* MoN (space group P6_3/mmc, hexagonal), biaxially strained by -1.5% in the (0001) plane: r²SCAN density of states within about 0.2 eV of the Fermi level 0.362 states/eV per atom
* SnSrTi2O6 (space group Amm2): GGA-PBE (remark: doubtful) electron effective mass 1.34 m_e
* Y4Co2NiAl16 (space group P4/mmm): GGA-PBE lattice constant a 6.026 Å, lattice constant c 11.18 Å
* L21 MnCo2Si: GGA-PBEsol lattice constant a 5.560 Å, density 7.764 g/cm³, mean distance to the nearest neighbour 2.407 Å, shortest distance from Mn to its first shell of neighbours 2.407 Å, longest distance from Mn to its first shell of neighbours 2.407 Å [measured: a = 5.654 Å]
* TaVSe5 (space group I4mm, tetragonal): r²SCAN density of states within about 0.2 eV of the Fermi level 0.623 states/eV per atom
* InGa2As3 (space group I-4m2, tetragonal), (001) in-plane biaxial strain of +2.4%, no out-of-plane cell relaxation: GGA-PBEsol lowest optical phonon at the zone centre (negative if imaginary) 57.76 cm⁻¹
* ReMn5Pt2 (space group P4/mmm, tetragonal), (001) in-plane biaxial strain of +3%, no out-of-plane cell relaxation: DFT-LDA magnetic moment 0.50 μB/atom
* Er2CuAl3 (space group R-3m), +0.8% uniaxial strain along [0001]: SevenNet-0 (machine-learned potential) energy relative to the unstrained cell 0.360 meV/atom, uniaxial stress, positive in tension 0.752 GPa
* NaScSe2 (space group R-3m): DFT-LDA volume 21.7 Å³/atom
* MoAl3 (space group I4/mmm, tetragonal), -0.8% [110] uniaxial strain: r²SCAN density of states within about 0.2 eV of the Fermi level 0.647 states/eV per atom, mean Fermi velocity 3.783 10⁵ m/s, energy relative to the unstrained cell 0.992 meV/atom, uniaxial stress, positive in tension -2.545 GPa
* MgZn3O4 (space group P3m1, trigonal), biaxially strained by -1.5% in the (0001) plane: r²SCAN calculated band gap 1.53 eV [measured: Mg0.25Zn0.75O (alloy, wurtzite, P63mc): band gap = 3.8 eV (film, 300 K, optical absorption)]
* WMoO6 (space group P4cc, tetragonal), biaxially strained by -1% in the (001) plane: HSE06@PBE calculated smallest direct gap 2.543 eV
* B2NP (space group R3m, rhombohedral): r²SCAN hole mass (harmonic mean over directions) 0.283 m_e
* InB3N4 (space group P-6m2, hexagonal): HSE06@PBE calculated band gap 1.48 eV
* NaK3S2 (space group Fd-3m, cubic): DFT-LDA volume 28.0 Å³/atom
* 2H-CuGaO2 (space group P63/mmc): GGA-PBE (remark: without LO-TO splitting) highest zone-center phonon 717 cm-1 [measured: CuGaO2 (rhombohedral delafossite, R-3m): highest zone-centre phonon = 729 cm⁻¹ (Raman spectroscopy)]
* FeSe, free-standing 2D crystal: GGA-PBEsol (remark: doubtful) lattice constant a 3.619 Å, mean distance to the nearest neighbour 2.277 Å, height between the outermost atoms 2.764 Å, shortest distance from Fe to its first shell of neighbours 2.277 Å, longest distance from Fe to its first shell of neighbours 2.559 Å
* In2AlAs2Sb (space group Imm2, orthorhombic): DFT-LDA volume 27.7 Å³/atom
* Pt3Zn3Sn2 (space group Pmm2, orthorhombic), (010) in-plane biaxial strain of +2%, no out-of-plane cell relaxation: GGA-PBEsol density of states within about 0.2 eV of the Fermi level 0.360 states/eV per atom, mean in-plane stress, positive in tension 5.158 GPa
* Cs2AlGaS4 (space group C2), +2.4% biaxial strain in the (001) plane: GGA-PBEsol electron effective mass 0.36 m_e
* Ti2CN (space group P3m1, trigonal): PET-OMat-S (machine-learned potential) volume 9.9 Å³/atom
* tetragonal WSi2 (space group I4/mmm), -1% uniaxial strain along [001]: r²SCAN density of states within about 0.2 eV of the Fermi level 0.068 states/eV per atom
* SnSi3C4 (space group P3m1), +1.5% biaxial strain in the (0001) plane: PBE0 calculated band gap 2.82 eV
* Bi2AlFeO6 (space group R3, rhombohedral), -3% [0001] uniaxial strain: HSEsol (remark: not the ground state) magnetic moment 0.50 μB/atom
* YSc2GaN4 (space group I4/mmm, tetragonal): HSE calculated band gap 1.58 eV
* SnZr3S2Se6 (space group Pm): PET-MAD-S 1.6+D3(BJ) (machine-learned potential) lowest optical phonon at the zone centre (negative if imaginary) 24.26 cm⁻¹
* InAu3O2 (space group Pmma, orthorhombic), +1.5% [001] uniaxial strain: r²SCAN volume 19.4 Å³/atom
* vacancy-ordered double perovskite K2TiCl6: PET-MAD-S 1.6 (machine-learned potential) volume 26.3 Å³/atom [measured: volume = 26.08 Å³/atom (diffraction)]
* HGaO2 (space group P2_13, cubic): GGA-PBE volume 7.8 Å³/atom [measured: HGaO2 (Pnma): volume = 8.19 Å³/atom (diffraction)]
* MnTi2SnO6 (space group R3), +0.5% biaxial strain in the (0001) plane: SevenNet-0 (machine-learned potential) energy relative to the unstrained cell 0.482 meV/atom, mean in-plane stress, positive in tension 1.280 GPa
* NbNiSi (space group P4_222, tetragonal): SevenNet-0 (machine-learned potential) volume 15.6 Å³/atom
* In2Ga2N3Sb (space group P3m1, trigonal): rev-vdW-DF2 formation energy -0.13 eV/atom